Simulation summary

Crystal, Space group, Case, Theory, Remark, Result, experiment
Ti2Sn3S7Se3, P3m1, -, rVV10, -, B_0 37 GPa, -
cubic MgHfF6, "Fm-3m, No. 225", -, r²SCAN, -, formation energy -4.06 eV per atom, -
RuNiMgGa, F-43m, -, PBEsol, -, frequency of the lowest Γ-point optical mode (negative values denote imaginary frequencies) 186.4 cm-1; electron-phonon coupling constant λ 0.121; electronic MFP λ_e (T = 300 K) 20.10 nm, -
rhombohedral Be4Mg3Se2Te5, "R3m, No. 160", -, PET-MAD-S 1.6+D3(BJ) (machine-learned potential), -, B_0 49 GPa, -
trigonal Hf3SSe4Te, "P3m1, No. 156", uniaxial strain ε = -1% along [11-20], r²SCAN+D3(BJ), -, unit-cell parameter a 3.757 angstrom; cell parameter along the c axis 18.84 angstrom; mass density 7.337 g/cm3; avg. NN distance r_NN 2.656 angstrom; shortest Te nearest-neighbour distance 2.862 angstrom; longest Te bond length in the first coordination shell 2.871 angstrom, -
monoclinic CaClI, "C2/m, No. 12", -, SevenNet-l3i5+D3(BJ) (machine-learned potential), without LO-TO splitting, highest phonon wavenumber at q = 0 (without LO–TO splitting) 229 cm-1, -
NbV2C, Cmcm, -, LAK, -, density of states within about 0.2 eV of the Fermi energy 0.423 states/eV per atom, -
tetragonal Mg6ZnO7, "I4/mmm, No. 139", -, vdW-DF-cx, -, reciprocal of the direction-averaged inverse hole effective mass 0.827 m_e, -
monoclinic AlGa2BSb3As, "Pm, No. 6", -, PBEsol, -, polycrystalline longitudinal sound velocity 4.612 km/s; aggregate shear-wave velocity V_S 2.648 km/s; θ_D^el 302.8 K, -
tetragonal BaCu2SiS4, "I-42m, No. 121", -, LDA, -, reciprocal of the direction-averaged inverse hole effective mass 0.802 m_e; VRH shear modulus G 20.53 GPa; isotropic Young's modulus in the Voigt–Reuss–Hill (VRH) scheme 56.37 GPa; elastic stiffness c11 116.2 GPa; elastic stiffness c12 82.77 GPa, -
trigonal In5GaSe3S3, "P3m1, No. 156", +1.5% biaxial strain parallel to (0001), PET-OMAD-S+D3(BJ) (machine-learned potential), -, frequency of the lowest Γ-point optical mode (negative values denote imaginary frequencies) 20.32 cm-1, -
trigonal CdS, "P3_221, No. 154", -, HSE06+D3(BJ), doubtful, theoretical minimum direct band gap 2.014 eV, CdS (P63mc): band gap = 2.42 eV
D022 NbPd3, I4/mmm, +5.4% shear strain between [110] and [001], vdW-DF3-opt1, -, density of states within about 0.2 eV of the Fermi energy 0.479 states/eV per atom; average band velocity magnitude at E_F 4.522 10⁵ m/s; ΔE vs. the undeformed cell 16.25 meV atom⁻¹; τ 6.375 GPa, -
orthorhombic CaHAs, "Pnma, No. 62", -, r²SCAN, -, frequency of the lowest Γ-point optical mode (negative values denote imaginary frequencies) 76.05 cm-1, -
tetragonal Sn3Si7, "I-4m2, No. 119", uniaxial strain ε = -3% along [110], PBEsol, "doubtful: the average over energy may be far from the value at the Fermi level itself, and can even change the other way", density of states within about 0.2 eV of the Fermi energy 0.187 states/eV per atom, -
monoclinic TiNbCo10, "C2/m, No. 12", -, PBEsol+DMFT, -, maximum long-time d-shell magnetic moment in the paramagnetic phase 0.590 Bohr magnetons; largest instantaneous d-shell moment m_inst 1.739 Bohr magnetons; quasi-particle mass in units of the bare band mass 1.883, -
CoPS, Pmn21, +1% uniaxial strain along [100], LDA, -, average volume per atom 12.9 Å^3/atom, -
hexagonal YRh2Zn3, "P6/mmm, No. 191", -, r²SCAN, -, ρ_0 × λ (∥ c) 8.782 10⁻¹⁶ Ω m², -
monoclinic Ag2PbO2, "C2/c, No. 15", -1.2% biaxial strain parallel to (010), PBEsol, without LO-TO splitting, highest phonon wavenumber at q = 0 (without LO–TO splitting) 494 cm-1, -
hexagonal BaPdP, "P-6m2, No. 187", -, AM05, -, formation energy -0.93 eV per atom, -
D022 VAl3, "I4/mmm, No. 139", +0.5% biaxial strain parallel to (110), HISS, -, ΔE vs. the undeformed cell 0.789 meV atom⁻¹; mean in-plane normal stress in the tension-positive convention 1.761 GPa, -
orthorhombic FrRb3I4, "Cmmm, No. 65", lattice parameters set to FrK3I4 values, DD-RSH-CAM, -, theoretical VBM–CBM gap 6.46 eV, -
Cu3Au-type VIr3, -, under 9 GPa pressure, HSE12+SOC, -, frequency of the lowest Γ-point optical mode (negative values denote imaginary frequencies) 132.2 cm-1, -
VWPt2, Cmmm, -, LDA, -, density of states within about 0.2 eV of the Fermi energy 0.823 states/eV per atom; average band velocity magnitude at E_F 3.807 10⁵ m/s, -
cubic Fe2Pd, "Fd-3m, No. 227", -, EAM (force field), -, polycrystalline longitudinal sound velocity 5.550 km/s; aggregate shear-wave velocity V_S 2.849 km/s; θ_D^el 405.8 K, -
monoclinic Ba3Hf2TiP6, "C2/m, No. 12", -, r²SCAN, -, mass density 5.777 g/cm3; avg. NN distance r_NN 2.760 angstrom; unit-cell parameter a 6.814 angstrom; lattice constant b 11.79 angstrom; cell parameter along the c axis 7.524 angstrom; interaxial angle β in the conventional cell 107.6 deg, -
orthorhombic AlB4N5, "Imm2, No. 44", -1% biaxial strain parallel to (001), PBEsol, without LO-TO splitting, highest phonon wavenumber at q = 0 (without LO–TO splitting) 1151 cm-1, -
hexagonal La2CSe, "P6_3/mmc, No. 194", -, PBEsol, -, B_0 83 GPa, -
rhombohedral InS, "R-3m, No. 166", -, PET-OMAD-S+D3(BJ) (machine-learned potential), -, frequency of the lowest Γ-point optical mode (negative values denote imaginary frequencies) 46.45 cm-1, -
Al3PAs2, I-4m2, -, PET-OMat-S+D3(BJ) (machine-learned potential), without LO-TO splitting, highest phonon wavenumber at q = 0 (without LO–TO splitting) 433 cm-1, -
trigonal CaCr2As2, "P-3m1, No. 164", -, PET-OMat-S (machine-learned potential), not the ground state, VRH shear modulus G 28.74 GPa; isotropic Young's modulus in the Voigt–Reuss–Hill (VRH) scheme 71.83 GPa; elastic stiffness c11 71.41 GPa; elastic stiffness c12 28.40 GPa; elastic stiffness c13 32.60 GPa; elastic stiffness c33 109.5 GPa, -
orthorhombic Lu2Mn3NiGa4, "C222, No. 21", -, PBEsol, not the ground state, formation energy -0.30 eV per atom, -